Computed values

Q: What does r2SCAN give for Nb2InB3 in Cmcm, No. 63?
A: The enthalpy of formation is -0.6 eV atom⁻¹.

Task: estimate the PBEsol result for Hf4TaGe3 in I4/mcm, No. 140.
Answer: enthalpy of formation -0.7 eV atom⁻¹

Task: estimate the r2SCAN result for Lu4Hf3O12 in P-1, No. 2.
Answer: enthalpy of formation -3.8 eV atom⁻¹

Q: What does HSE06 give for CaHfW2N6 in C2/c?
A: The enthalpy of formation is -0.9 eV atom⁻¹.

Task: estimate the r2SCAN+rVV10 result for Lu3Cu3Sb4 in I-43d, No. 220.
Answer: enthalpy of formation -0.7 eV atom⁻¹

Task: estimate the r2SCAN result for Mg13Al2O16 in C2/m, No. 12.
Answer: enthalpy of formation -3.0 eV atom⁻¹

Task: estimate the PBEsol result for monoclinic barium orthotitanate.
Answer: enthalpy of formation -3.1 eV atom⁻¹
In experiments on it, the formation enthalpy is -2243 kJ/mol.

Q: What does r2SCAN give for InNb3O8 in Cmcm, No. 63?
A: The enthalpy of formation is -2.6 eV atom⁻¹.

Task: estimate the r2SCAN result for CsAg2VSe3S in Ama2.
Answer: enthalpy of formation -0.8 eV atom⁻¹

Q: What does r2SCAN+rVV10 give for K2Sn2O3 in P41212, No. 92?
A: The enthalpy of formation is -1.6 eV atom⁻¹.

Task: estimate the r2SCAN result for Hg3Sc7N6 in P-3m1, No. 164.
Answer: enthalpy of formation -1.7 eV atom⁻¹

Q: What does r2SCAN give for Li3PtAg5Sn3 in P3m1, No. 156?
A: The enthalpy of formation is -0.3 eV atom⁻¹.

Q: What does r2SCAN give for NaMgSbO4 in Pbcn?
A: The enthalpy of formation is -2.1 eV atom⁻¹.

Task: estimate the r2SCAN result for Mn3InC in Pm-3m.
Answer: enthalpy of formation -0.1 eV atom⁻¹

Q: What does r2SCAN give for Rb2BiNbO6 in P4mm, No. 99?
A: The enthalpy of formation is -1.9 eV atom⁻¹.

Q: What does r2SCAN+rVV10 give for Sc5SiSe5 in C2/m?
A: The enthalpy of formation is -1.8 eV atom⁻¹.

Task: estimate the r2SCAN+rVV10 result for CuMg3AlTe5 in C222.
Answer: enthalpy of formation -0.8 eV atom⁻¹

Q: What does HSE06 give for NaYO2 (sodium yttrium oxide) in P63/mmc, No. 194?
A: The enthalpy of formation is -2.9 eV atom⁻¹.

Q: What does r2SCAN give for Hf2Ta4C5 in P3112, No. 151?
A: The enthalpy of formation is -0.9 eV atom⁻¹.

Task: estimate the r2SCAN result for HfMnSi in P-62m.
Answer: enthalpy of formation -0.7 eV atom⁻¹

Task: estimate the r2SCAN result for BaLaAlO4 in P212121, No. 19.
Answer: enthalpy of formation -3.4 eV atom⁻¹

Task: estimate the r2SCAN+rVV10 result for Ba2InAs2F in I-42d, No. 122.
Answer: enthalpy of formation -1.8 eV atom⁻¹

Task: estimate the r2SCAN result for PtAl3 in Cmcm, No. 63.
Answer: enthalpy of formation -0.7 eV atom⁻¹

Q: What does r2SCAN give for Cs3CuU4V4O24 in P1, No. 1?
A: The enthalpy of formation is -2.8 eV atom⁻¹.